First-principles data

Br$_6$CdCs$_2$Pb (space group Fm$\bar{3}$m, #225)
functional: PBEsol
mean electron mass: 0.26 electron masses

wurtzite InP (space group P63mc)
functional: PBEsol
mean electron mass: 0.05 electron masses
expt.: InP (P63mc): electron mass 0.078 m_e (nanostructure, along c, magneto-photoluminescence up to 29 T)

CdZn3SeTe3 (space group P3m1)
functional: PBEsol
remark: doubtful: the gap is so narrow that the bands may be inverted
mean electron mass: 0.07 electron masses

AsI$_2$KSr$_2$ (space group P$\bar{6}$m2, #187)
functional: PBEsol
mean electron mass: 0.22 electron masses

InGa3Al2Sb6 (space group P3m1)
functional: r2SCAN
remark: doubtful: the gap is so narrow that the bands may be inverted
mean electron mass: 0.03 electron masses

KBBF (BBe$_2$F$_2$KO$_3$), -0.75% (0001) biaxial strain
functional: PBE
mean electron mass: 0.59 electron masses

Ge$_2$O$_8$SiSn (space group C2/m, #12), -0.5% (001) biaxial strain
functional: PBEsol
mean electron mass: 0.26 electron masses

Li$_2$NbO$_6$Ta (space group R$\bar{3}$, #148), +4.5% (0001) biaxial strain
functional: LDA
remark: doubtful
mean electron mass: 0.59 electron masses

OsSSb (space group P2$_1$/c, #14), under uniaxial strain of +4.5% in the [100] direction
functional: LDA
mean electron mass: 0.69 electron masses

O$_4$SiSn (space group P2$_1$, #4)
functional: optB86b-vdW
mean electron mass: 0.57 electron masses

α-sodium disulfide (space group P$\bar{6}$2m, #189)
functional: GLLB-SC
mean electron mass: 0.42 electron masses

BiI3 (space group P-31m)
functional: PBE+D3(BJ)
mean electron mass: 0.35 electron masses

AlGa$_3$P$_4$ (space group P$\bar{4}$3m, #215), -1.2% (001) biaxial strain
functional: PBE
remark: doubtful
mean electron mass: 0.32 electron masses

scandium aluminate (ScAlO$_3$) (space group Cm, #8)
functional: PBE
mean electron mass: 0.82 electron masses

CaInP$_2$Rb (space group P$\bar{4}$m2, #115)
functional: PBEsol
mean electron mass: 0.20 electron masses

Al$_2$InN$_3$ (space group Cmc2$_1$, #36), +1% (001) biaxial strain
functional: r2SCAN
mean electron mass: 0.27 electron masses

WO3 (space group Pm-3m)
functional: r2SCAN
remark: doubtful
mean electron mass: 0.26 electron masses
expt.: WO3 (P21/c): electron mass 0.9 m_e (298 K, approximate value)

titanium orthosilicate (TiSiO$_4$) (space group P6$_3$mc, #186)
functional: PBE
mean electron mass: 2.95 electron masses

Al4SbAs3 (space group P-43m)
functional: r2SCAN
mean electron mass: 0.20 electron masses

cuprite (cuprous oxide), -1.2% (001) biaxial strain
functional: PBEsol+D3(BJ)
mean electron mass: 0.91 electron masses
expt.: unstrained Cu2O (cuprite, Pn-3m): electron mass 0.99 m_e (polaron mass, before polaron correction)

GeO$_4$Ti (space group P6$_3$, #173)
functional: PBE
remark: doubtful
mean electron mass: 3.10 electron masses

kalsilite AlKO$_4$Si (space group P31c, #159), -3% biaxial strain parallel to (0001), zero out-of-plane strain
functional: AM05
mean electron mass: 0.49 electron masses

Ba$_2$O$_6$TiZr (space group Fm$\bar{3}$m, #225), +1% (001) biaxial strain
functional: SCAN
mean electron mass: 0.67 electron masses

half-Heusler PdSbSc (space group F$\bar{4}$3m, #216)
functional: PBEsol
remark: doubtful: the gap is so narrow that the bands may be inverted
mean electron mass: 0.81 electron masses